Formula	Symmetry	Functional	Remark	Result	measured
Hf3TiRh4As4	Pm, no. 6	optB88-vdW	doubtful: the average over energy may be far from the value at the Fermi level itself, and can even change the other way	density of states within about 0.4 eV of the Fermi level 0.327 states/eV per atom	-
SnPTe3	P2_1/m, no. 11	HSE06	-	calculated band gap 0.00 eV	-
Pb2TiSiO6	P4/mmm, no. 123	r2SCAN	-	density 8.627 g/cm³; mean distance to the nearest neighbour 2.016 Å; lattice constant a 3.870 Å; lattice constant c 7.535 Å; mean distance from the Si site to its 6 nearest neighbours 1.868 Å	-
Li2CoS2O8	P21/c	PBE+U	-	volume 12.0 Å³/atom	Li2CoS2O8 (Pbca): volume 11.05 Å³/atom (298 K, diffraction)
BaAgIn6	P4/mmm, no. 123	BEEF-vdW	-	volume 30.0 Å³/atom	-
Ta3Co4Ge4	Immm, no. 71	PBEsol	-	volume 13.5 Å³/atom	-
Sr4SeTe3	Cmmm, no. 65	r2SCAN	without LO-TO splitting	top optical phonon 159 cm-1	-
Heusler NbCo2Al	-	AM05+SOC	-	calculated band gap 0.00 eV	-